Crystal & Space group & Case & observed & Functional & Remark & Result \\
\hline
Ca$_{5}$Sr$_{3}$As$_{4}$ & C2 & - & - & DFT-HSE06 & - & formation enthalpy -1.0 eV/atom \\
GaAuTe$_{2}$ & P1 & (001) biaxial strain, ε = +0.5% & - & r²SCAN+D3(BJ) & - & longest Au–X distance (X = first-shell neighbor) 3.590 Å \\
Zn$_{6}$Te$_{5}$S & Cm & (001) biaxial strain, ε = -1% & - & HSE06+D3(BJ) & - & average volume per atom 25 Å³ per atom \\
Fr2AgBiBr2Cl4 & I4/mmm & - & - & DFT-r2SCAN & - & conduction-band effective mass 0.35 m_0 \\
SC16 aluminum arsenide & - & - & AlAs (cubic, F-43m): formation enthalpy = -0.6027 eV/atom (298 K) & DFT-PBEsol & - & formation enthalpy -0.3 eV/atom \\
MoTiSi & Ima2 & - & - & DFT-r2SCAN & - & density ρ 6.434 g/cm^3; mean NN distance 2.529 Å; lattice parameter a 4.949 Å; lattice parameter b 6.019 Å; length of lattice vector c 5.958 Å; avg. distance from Ti to its 15 NNs 2.938 Å \\
Sc$_{2}$Zn$_{3}$O$_{6}$ & R3m & - & - & DFT-r2SCAN & - & average volume per atom 12 Å³ per atom \\
AlMo & P4/nmm & - & - & r²SCAN+SOC & - & DOS near E$_{F}$ (about ±0.2 eV) 0.449 states/eV per atom; Fermi velocity averaged over the Fermi surface 4.858 10⁵ m/s \\
La3AlC & Pm-3m & - & - & SCAN+rVV10 & - & DOS near E$_{F}$ (about ±0.4 eV) 0.685 states/eV per atom \\
AuTa & P4/nmm & +1.2% uniaxial strain parallel to [100] & - & DFT-r2SCAN & - & average volume per atom 18 Å³ per atom \\
AsS2 & C2/m & - & - & HSEsol & - & computed bandgap energy 1.6 eV \\
hexagonal close-packed zinc & - & - & volume = 15.21 Å³/atom (diffraction) & DFT (LDA) & - & average volume per atom 13 Å³ per atom \\
CdMn$_{2}$Ge & I4mm & - & - & HSE12s & - & computed bandgap energy 0.0 eV \\
Cu$_{4}$Zr$_{6}$TiSc & I4mm & (001) biaxial strain, ε = +1.2% & - & DFT-HSE06 & - & DOS near E$_{F}$ (about ±0.4 eV) 0.481 states/eV per atom; elastic strain energy 2.562 meV atom⁻¹; half-trace of the in-plane stress tensor (compression negative) 1.769 GPa \\
RbTaOBr4 & C2 & - & - & rSCAN & - & computed bandgap energy 2.6 eV \\
GaTaTiC & P$\bar{3}$m1 & (0001) biaxial strain, ε = -1.5% & - & MACE-MPA-0 (machine-learned potential) & - & minimum optical phonon frequency ω$_{min}$ at the Γ point (imaginary modes negative) 73.30 cm⁻¹ \\
AuLa$_{2}$ & Fm$\bar{3}$m & - & - & DFT-PBEsol & - & DOS near E$_{F}$ (about ±0.2 eV) 1.923 states/eV per atom; elastic modulus C$_{11}$ 69.13 GPa; elastic modulus C$_{12}$ 44.81 GPa; elastic modulus C$_{44}$ -10.06 GPa; Drude plasma energy ħω_p averaged over directions 4.591 eV; direction-averaged ρλ 8.917 10⁻¹⁶ Ω m² \\
Cs2SrMnI6 & Fm-3m & - & - & r²SCAN+rVV10 & - & formation enthalpy -1.8 eV/atom \\
BaMgAg2V2O8 & P-3 & +2.25% uniaxial strain along [1-100] & - & HLE16 & - & computed bandgap energy 3.4 eV \\
chalcopyrite zinc germanium arsenide & - & - & highest zone-centre phonon = 276 cm⁻¹ (room-temperature micro-Raman) & DFT-PBEsol & without LO-TO splitting & highest phonon wavenumber at q = 0 (without LO–TO splitting) 268 cm⁻¹ \\
Zn$_{4}$SeS$_{2}$Te & I$\bar{4}$ & - & - & DFT-r2SCAN & - & static k value 10 \\
Al$_{2}$InBAs$_{4}$ & Amm2 & - & - & DFT-PBEsol & - & G$_{H}$ 39.87 GPa; Hill-averaged Young's modulus 100.9 GPa; VRH Poisson's ratio 0.266; Vickers hardness (empirical model) 6.021 GPa; polycrystalline longitudinal sound velocity 5.212 km s⁻¹; v$_{t}$ (polycrystal) 2.944 km s⁻¹ \\
Hf3C2N & I4/mmm & - & - & DFT-r2SCAN & - & average volume per atom 12 Å³ per atom \\
1T-niobium ditelluride & - & - & NbTe2 (C2/m): volume = 26.20 Å³/atom (diffraction) & vdW-DF2 & - & average volume per atom 31 Å³ per atom \\